{"compound": "intermetallic WRu3Al2", "system": "thin (110)-oriented layer, ~8 Å thick ({110} of the parent cubic lattice)", "method": "DFT (PBEsol)", "computed bandgap [eV]": 0.0}
{"compound": "intermetallic Ta8Zn", "system": "thin (110)-oriented layer, thickness ≈ 14 Å", "method": "DFT (LDA)", "computed bandgap [eV]": 0.0}
{"compound": "GdCr2Si2", "space_group": "I4/mmm", "system": "(100) surface, 7.6 Å film", "method": "DFT (PBEsol)", "remark": "doubtful", "computed bandgap [eV]": 0.0}
{"compound": "Sm2CN2O2", "space_group": "P-3m1", "method": "TM", "computed bandgap [eV]": 0.0}
{"compound": "ordered Zn0.5Cd0.5Se", "space_group": "Pmn21", "method": "B1WC", "computed bandgap [eV]": 1.8, "experimental value": "Zn0.5Cd0.5Se (alloy, F-43m): band gap 2.1 eV (experimental value quoted from Adachi's 2009 compilation)"}
{"compound": "intermetallic AuAg4", "space_group": "I4/mmm", "system": "(110) surface plane, 6.1-Å-thick slab", "method": "hybrid DFT (HSE06)", "computed bandgap [eV]": 0.0}
{"compound": "SrScHfPt2", "space_group": "I-4m2", "method": "DFT (r2SCAN)", "computed bandgap [eV]": 0.0}
{"compound": "InGaTe", "space_group": "P3m1", "system": "(11-20) surface, 10.4 Å film", "method": "hybrid DFT (HSE06)", "computed bandgap [eV]": 0.0}
{"compound": "CsCuS (cesium copper sulfide)", "space_group": "Cmcm", "system": "(100) surface plane, 7.9-Å-thick slab", "method": "r2SCAN+SOC", "computed bandgap [eV]": 0.7}
{"compound": "Y3Sn2Ge2 (yttrium tin germanide)", "space_group": "Cmcm", "method": "BLYP", "computed bandgap [eV]": 0.0}
{"compound": "intermetallic Ta6CrGa", "space_group": "Pm-3", "method": "v2-sregTM", "computed bandgap [eV]": 0.0}
{"compound": "FeSnPb2O6 (iron tin lead oxide)", "space_group": "R3", "method": "r2SCAN+rVV10", "computed bandgap [eV]": 0.0}